[r²SCAN+rVV10] hexagonal ReP (P6̄m2, No. 187): formation energy = -0.15 eV per atom
[DFT-r2SCAN] Heusler Co2TiSn (Fm-3m): formation energy = -0.37 eV per atom [observed: formation enthalpy -154 kJ/mol (powder, 298 K, high-temperature direct synthesis calorimetry)]
[DFT-r2SCAN] Ca3Ru (Cmmm): formation energy = 0.13 eV per atom
[DFT-r2SCAN] monoclinic Ge₃SiTe₅ (P2₁/c, No. 14): formation energy = -0.07 eV per atom
[r²SCAN+rVV10] hexagonal MgTe (P6₃/mmc, No. 194): formation energy = -0.94 eV per atom [observed: MgTe (wurtzite, P63mc): formation enthalpy -209.2 kJ/mol (298 K)]
[DFT-PBEsol] tetragonal Rh₂Fe₂YLaGeSi₃ (P4mm, No. 99): formation energy = -0.88 eV per atom
[DFT-r2SCAN] Ta7B2 (Cmmm): formation energy = -0.39 eV per atom
[r²SCAN+rVV10] monoclinic CrMn₂SbS₆ (Cm, No. 8): formation energy = -0.76 eV per atom
[DFT-r2SCAN] monoclinic MnCo₄O₈ (P2₁/c, No. 14): formation energy = -1.45 eV per atom
[DFT-r2SCAN] cubic NbSnSrRbO₆ (F4̄3m, No. 216): formation energy = -2.59 eV per atom
[DFT-r2SCAN] Li5Hf3Ti4Te14 (P-3m1): formation energy = -0.99 eV per atom
[DFT-HSE06] orthorhombic K₃AsSe₂S₂ (Pnma, No. 62): formation energy = -0.95 eV per atom
[DFT-r2SCAN] trigonal Ni₂TeO₆ (P312, No. 149): formation energy = -0.96 eV per atom
[r²SCAN+rVV10] half-Heusler AgMgSb: formation energy = -0.25 eV per atom
[r²SCAN+rVV10] monoclinic Mn₅CP₂ (C2/m, No. 12): formation energy = -0.41 eV per atom
[r²SCANh] Dy3SbO3 (C2/m): formation energy = -3.18 eV per atom